First-principles data

compound	space group	system	theory	remark	result	experiment
germanium-II	-	-	PW91	doubtful: it includes the strain energy of another functional's geometry	energy relative to the lonsdaleite structure 223.0 meV/atom	-
tetragonal ordered Sn0.5Ge0.25Si0.25	P-4m2, tetragonal	-	r²SCAN+rVV10	-	lowest optical phonon at the zone centre (negative if imaginary) 60.88 cm⁻¹	-
GePtS2Se2	P3m1	+1.5% biaxial strain in the (0001) plane	PBE+D3(BJ)	-	energy relative to the unstrained cell 4.166 meV/atom; mean in-plane stress, positive in tension 2.286 GPa	-
monoclinic InGaO3	Cm, monoclinic	+0.75% uniaxial deformation along [010]	PET-OMat-S (machine-learned potential)	-	energy relative to the unstrained cell 0.401 meV/atom; uniaxial stress, positive in tension 1.313 GPa	-
orthorhombic Ag2Cu2OS	Cmm2, orthorhombic	-	B3LYP	-	calculated smallest direct gap 2.276 eV	-
AgInOS	P3m1	at 4 GPa	DFT (r2SCAN)	-	density of states within about 0.2 eV of the Fermi level 0.388 states/eV per atom; mean Fermi velocity 2.708 10⁵ m/s	-
orthorhombic B4N3As	Imm2, orthorhombic	fixed B4N3P cell	PBE+D3(BJ)	-	density of states within about 0.2 eV of the Fermi level 0.057 states/eV per atom	-
cubic Ti3Co20B6	Fm-3m, cubic	-	DFT (PBE)	-	net magnetic moment 0.54 μB per atom	Ti3Co20B6 (phase not stated): saturation moment per atom 0.469 μB (4.2 K, at 1.8 T)
trigonal GaAlBN3	P3m1, trigonal	3 GPa	GLLB-SC	-	mean electron effective mass 0.36 electron masses	-
Cu2ZnSnO4	P4mm	at 4 GPa	r²SCAN+D3(BJ)	-	lattice constant a 3.792 Å; lattice constant c 6.908 Å; density 6.272 g/cm³; mean distance to the nearest neighbour 1.971 Å; shortest distance from Zn to its first shell of neighbours 1.989 Å; longest distance from Zn to its first shell of neighbours 1.989 Å	-
orthorhombic CuAlBr4 (copper(I) tetrabromoaluminate)	Cmmm, orthorhombic	-	PET-OMAD-S+D3(BJ) (machine-learned potential)	-	formation energy -0.94 eV per atom	-
rhombohedral ordered Sn1.5Si0.5Pb3	R3m, rhombohedral	-	DFT (PBEsol)	-	density of states within about 0.2 eV of the Fermi level 0.243 states/eV per atom	-
trigonal Mg2CdPAs	P3m1, trigonal	(0001) in-plane biaxial strain of +2.4%	DFT (PBE)	-	volume 21.9 Å³ per atom	-
rhombohedral TiCu	R-3m, rhombohedral	-	DFT (PBEsol)	-	density of states within about 0.2 eV of the Fermi level 1.116 states/eV per atom; mean Fermi velocity 3.477 10⁵ m/s	-
tetragonal ordered FeS0.25Te0.75	I4mm, tetragonal	12 GPa	DFT (LDA)	-	net magnetic moment 0.86 μB per atom	-
Ni2Au2In3Sn3	P3m1	-0.8% biaxial strain in the (10-10) plane	DFT (PBEsol)	-	calculated band gap 0.00 eV	-
triclinic ordered Ta0.5Nb0.5P	P1, triclinic	-	DFT (PBE)	doubtful: it includes the strain energy of another functional's geometry	energy relative to the C2 order -0.245 meV/atom	-
bct tin	I4/mmm, tetragonal	relaxed from Immm	MACE-MPA-0 (machine-learned potential)	-	energy relative to the β-tin structure 33.41 meV/atom	-
Au (gold)	-	-	DFT (r2SCAN)	-	volume 17.5 Å³ per atom	volume 16.88 Å³/atom (293 K, diffraction)
trigonal GaAl2N3	P-3m1, trigonal	(10-10) in-plane biaxial strain of +3.6%	DFT (LDA)	-	energy relative to the unstrained cell 38.47 meV/atom; mean in-plane stress, positive in tension 18.72 GPa	-
tetragonal GeSi5	I-4m2, tetragonal	2 GPa	GW (G0W0@PBE)	-	calculated band gap 0.99 eV	-
trigonal ordered AlTe0.5Se0.25S0.25	P3m1, trigonal	-	PBE+D3(BJ)	-	formation energy -0.48 eV per atom	-
rhombohedral Nb8C5	R-3m, rhombohedral	-	DFT (PBE)	-	volume 13.4 Å³ per atom	-
rock-salt lithium chloride	Fm-3m, cubic	-	DFT (PBEsol)	-	mean electronic relative permittivity 3.071; long-wavelength refractive index (mean over directions) 1.753; birefringence (extraordinary less ordinary index) 0.000	electronic permittivity 2.78, refractive index 1.662 (NaCl type, at 589 nm, 291 K)